Calculated properties

At the r²SCAN level, LaTeO (Cmce) ((001) biaxial strain, ε = +0.5%) shows a volume per atom of 24 Å³ per atom. According to vdW-DF-C09, Ag2ZnSiTe4 (I-4) has a ΔHf of 0.0 eV per atom. At the EAM (force field) level, the Cu-Zr compound CuZr (Pm-3m) shows a volume per atom of 16 Å³ per atom. According to r²SCAN, the Mg-Ni-Al compound MgNi2Al (P6_3/mmc) has a ΔHf of -0.3 eV per atom. According to GGA-PBEsol, the hafnium zirconium nitride Hf3Zr2N4 (C2/m) (under 2.5 GPa pressure) has a density of states within about 0.2 eV of the Fermi energy of 0.367 states/eV per atom. According to r2SCAN+rVV10, C10H10At2N2Pd (C2/m) has a density ρ of 3.463 g cm⁻³, a mean nearest-neighbour (NN) spacing of 1.275 Å, a cell parameter a of 7.689 Å, a b of 15.42 Å, a unit-cell parameter c of 5.551 Å and an angle between the a and c axes of the conventional cell of 94.17 °. At the GGA-PBEsol level, Pb5Cd2Se2Te5 (R3m) shows a ΔHf of -0.4 eV per atom. According to HSE, the Pt-Mg-Ga compound Pt4MgGa5 (Cm) ([001] axis strained by +2%, remaining dimensions unchanged) has a density of states within about 0.2 eV of the Fermi energy of 0.223 states/eV per atom, a strain energy of 4.254 meV atom⁻¹ and an applied uniaxial stress (σ > 0 for tension) of 3.935 GPa. According to GGA-PBEsol, the barium aluminum titanium oxide BaAl2TiO6 (P4/mmm) has a volume per atom of 10 Å³ per atom. At the MACE-MPA-0 (machine-learned potential) level, TiGe2SiO8 (Cmmm) shows a bulk modulus of 219 GPa. At the r²SCAN level, Ga4Al3In3P4Sb6 (Cm) shows a calculated energy gap of 0.3 eV. According to GGA-PBEsol, the Fe-Pt-Ni compound FePtNi14 (Amm2) has a vL (polycrystal) of 5.956 km s⁻¹, a polycrystalline transverse sound velocity of 3.132 km s⁻¹ and a ΘD (elastic) of 471.8 K. According to PET-MAD-S 1.6 (machine-learned potential), InGa3Al4As8 (C2) has a lowest zone-centre optic mode frequency (negative when imaginary) of 54.17 cm-1. At the HSE level, the manganese iron nitride MnFe3N4 (P-43m) shows a net magnetic moment μ of 0.3 μB per atom. At the HSE12s level, the Mn-Zn compound MnZn12 (Im-3) shows a calculated energy gap of 0.0 eV. At the MACE-MPA-0 (machine-learned potential) level, La4AsP2Se (P2/m) shows a bulk modulus of 70 GPa. At the PET-MAD-S 1.6 (machine-learned potential) level, the potassium sodium zinc fluoride K2NaZnF6 (I4/m) (remark: doubtful) shows a bulk modulus of 49 GPa. According to GGA-PBEsol, In4Al3P4As3 (R3m) has a ΔHf of -0.3 eV per atom. At the GGA-PBEsol level, TiMnO3 (R3c) (at 7.5 GPa) shows a volume per atom of 10 Å³ per atom. Measurements on TiMnO3 (R-3) at ambient pressure find a volume of 10.89 Å³/atom (diffraction). At the r²SCAN level, the yttrium gallium aluminum silicide Y2GaAl4Si (Amm2) ((001) biaxial strain, ε = -1.5%) shows a density of states within about 0.2 eV of the Fermi energy of 0.198 states/eV per atom and a ⟨σ∥⟩ (tension positive) of -1.177 GPa. At the MACE-MPA-0+D3(BJ) (machine-learned potential) level, C34H28N4 (C2/m) shows a volume per atom of 10 Å³ per atom. Experimentally, C34H28N4 (C2/m) has a volume of 10.25 Å³/atom (296 K, diffraction). At the r²SCAN level, the cobalt rhodium arsenide CoRhAs2 (Pmc2_1) shows a density of states within about 0.2 eV of the Fermi energy of 0.454 states/eV per atom, a Voigt–Reuss–Hill shear modulus of 77.91 GPa, a VRH-averaged elastic modulus E of 202.7 GPa, a ΔE (vs. P21/m phase) of 3.57 meV atom⁻¹, a νH of 0.301 and a vL (polycrystal) of 5.510 km s⁻¹. At the TPSS level, the strontium hafnium oxide Sr4Hf4O11 (Amm2) (remark: doubtful: it includes the strain energy of another functional's geometry) shows a ΔHf of -3.3 eV per atom. According to PET-MAD-S 1.6 (machine-learned potential), PbZnSe2 (C2/m) has a volume per atom of 24 Å³ per atom.